Simulation summary

At the r2SCAN+rVV10 level, Sr2VO4F [P21/c] shows a theoretical band gap E_g of 4.25 eV.
According to a learned potential, on a structure that the potential relaxed and DFT didn't, triclinic CeCsBSeO6 [P-1] has a MLIP-relaxed volume (no DFT relaxation) of 15.46 Å³/atom, a MLIP formation energy (MLIP-relaxed structure, no DFT relaxation) of -2.396 eV per atom and an energy relative to competing phases from a machine-learning potential, on a geometry optimized with the potential but not with DFT of 95 meV/atom.
At the r2SCAN+rVV10 level, monoclinic Cr2Ni2Se5 [C2/m] shows an E_f of -0.60 eV per atom.
According to r2SCAN+U, the (310) surface of Cs3MnCl5 [I4/mcm] has a γ_surf of 0.19 J/m².
According to r2SCAN+U, orthorhombic cuprous ferrite [Amm2] has a V/N of 10.3 Å³/atom. As measured, CuFeO2 (R-3m) has a volume of 11.41 Å³/atom (diffraction).
At the r2SCAN meta-GGA level, SnIrS4 [Pbcm] shows a density of 5.52 g/cc, a signed distance to the hull of all other phases (positive above) of 5 meV/atom and an energy of cohesion of 4.20 eV per atom.
At the r2SCAN meta-GGA level, monoclinic Zn3Cd2O5 [P21] shows a V/N of 13.4 Å³/atom.
At the r2SCAN meta-GGA level, tetragonal MnCr2Ge [I4/mmm] shows an E_f of -0.05 eV per atom.
At the GGA-PBEsol level, the (11-20) surface of Zr2Nb4Mn7 [R-3m] (no spin) shows a γ_surf of 2.86 J/m².
According to rev-vdW-DF2, orthorhombic molybdenum sesquisulfide [Fmm2] has a density of 4.90 g/cc, a signed distance to the hull of all other phases (positive above) of 570 meV/atom and a density of states at the Fermi energy of 0.65 per eV per atom. Experiment gives Mo2S3 (P21/m) a density of 5.91 g/cm³ (288 K).
According to r2SCAN meta-GGA, cubic AlCoFeTa [F-43m] has a compression modulus of 194 GPa.
According to r2SCAN meta-GGA, BiRhO3 [Pnma] has a compression modulus of 194 GPa.
According to r2SCAN meta-GGA, orthorhombic MoCrYN4 [Pmmn] has an E_f of -0.92 eV per atom.
At the r2SCAN meta-GGA level, orthorhombic Ti2GeSi3 [C2221] shows a net magnetization of 0.00 μB per atom.
At the r2SCAN meta-GGA level, tetragonal Ru3VGe2 [P4/nmm] shows a V/N of 13.5 Å³/atom.
At the r2SCAN meta-GGA level, monoclinic MoAl3Si2O10 [Pm] shows a compression modulus of 163 GPa.
At the HSE06 hybrid DFT level, monoclinic Ti3Cr2SiO10 [C2] shows an average altermagnetic spin splitting (HSE06) of 0.146 eV.
At the r2SCAN meta-GGA level, BaBiMnFeO5 [P4/nmm] shows a theoretical band gap E_g of 1.00 eV.
At the r2SCAN meta-GGA level, triclinic ZnAgCoMoVSi [P1] shows a density of 8.38 g/cc, a signed distance to the hull of all other phases (positive above) of 93 meV/atom and a density of states at the Fermi energy of 0.54 per eV per atom.
At the r2SCAN meta-GGA level, hexagonal Be3TiZr2Si3 [P63/mcm] shows a V/N of 14.0 Å³/atom.
According to r2SCAN meta-GGA, Ba3NiPd5 [P-3m1] has a net magnetization of 0.00 μB per atom.
At the r2SCAN meta-GGA level, the (110) face of cubic GaCuMn2 [Fm-3m] shows an E_vac − E_F of 4.49 eV.
At the optB86b-vdW level, monoclinic SbBrCl6 [C2/m] shows a density of 2.92 g/cc and a signed distance to the hull of all other phases (positive above) of 27 meV/atom.
At the r2SCAN meta-GGA level, rhombohedral InSc2N2 [R3m] shows a density of 5.07 g/cc, a signed distance to the hull of all other phases (positive above) of 335 meV/atom, an energy of cohesion of 5.42 eV per atom and a density of states at the Fermi energy of 0.13 per eV per atom.
According to r2SCAN meta-GGA, the (010) face of orthorhombic Rh5CoFe6 [Immm] has an E_vac − E_F of 4.83 eV.
According to r2SCAN meta-GGA, monoclinic Be2ZnNa2O4 [Cm] has a shear elastic modulus of 25 GPa and a Young's modulus of 65 GPa.
At the PBEsol+DMFT at 600 K with a fixed double counting, paramagnetic level, LiFe2Pd3Al6 [P-3m1] (double counting: fixed, bands: pbesol, kelvin: 600) shows a DMFT-calculated electronic gap of the paramagnet of 0.0 eV, a DMFT mass enhancement of 1.64, a coefficient of the T-linear electronic heat capacity per formula unit in DMFT of 16.7 mJ/(mol K²), a largest long-time local moment (z component, paramagnetic DMFT) of 0.46 μ_B and a largest unscreened (instantaneous) local moment along one axis within DMFT of 1.69 μ_B.
According to r2SCAN meta-GGA, triclinic WHf3N6 [P-1] (no spin) has an E_f of -1.40 eV per atom.
At the r2SCAN+U+rVV10 level, triclinic TiCO3 [P-1] shows a density of 3.13 g/cc, a signed distance to the hull of all other phases (positive above) of 41 meV/atom and a density of states at the Fermi energy of 0.02 per eV per atom.
According to r2SCAN meta-GGA, the (011) face of monoclinic AlBe3Mn12Nb8 [P2/m] has a γ_surf of 2.26 J/m².
According to r2SCAN meta-GGA, tetragonal MgBa3O4 [P4/nmm] has a theoretical smallest valence-to-conduction band separation at the same k-point of 2.70 eV.
At the r2SCAN meta-GGA level, rhombohedral SnGa3Rh6Mn2Zr2 [R3m] shows a V/N of 15.4 Å³/atom.